LaNi2P2 (space group I4/mmm) by r²SCAN, at 300 K with vibrations → equilibrium volume at 300 K (r2SCAN + phonons) 16.15 Å^3/atom; vs measured: volume = 15.47 Å³/atom (diffraction)
Ba3Ho4O9 (space group R-3c) by r²SCAN, at 300 K with vibrations → equilibrium volume at 300 K (r2SCAN + phonons) 16.90 Å^3/atom; vs measured: Ba3Ho4O9 (R3): volume = 16.86 Å³/atom (diffraction)
Er1 Ga3 (space group Pm-3m) by r²SCAN, at 300 K with vibrations → equilibrium volume at 300 K (r2SCAN + phonons) 18.88 Å^3/atom; vs measured: volume = 18.67 Å³/atom (diffraction)
Na2Sr2PbO5 (space group C2) by r²SCAN, at 300 K with vibrations → equilibrium volume at 300 K (r2SCAN + phonons) 15.26 Å^3/atom
K2 Mg2 O12 S3 (space group P213) by r²SCAN, at 300 K with vibrations → equilibrium volume at 300 K (r2SCAN + phonons) 13.11 Å^3/atom; vs measured: volume = 12.84 Å³/atom (diffraction)
Heusler Co2MnSi (space group Fm-3m) by r²SCAN, at 300 K with vibrations → equilibrium volume at 300 K (r2SCAN + phonons) 10.99 Å^3/atom; vs measured: volume = 11.09 Å³/atom (diffraction)
B2 Ba1 O6 Sn1 (space group R-3) by r²SCAN, at 300 K with vibrations → equilibrium volume at 300 K (r2SCAN + phonons) 13.01 Å^3/atom
Ag1 F5 Li4 (space group C2/m) by r²SCAN, at 300 K with vibrations → equilibrium volume at 300 K (r2SCAN + phonons) 10.15 Å^3/atom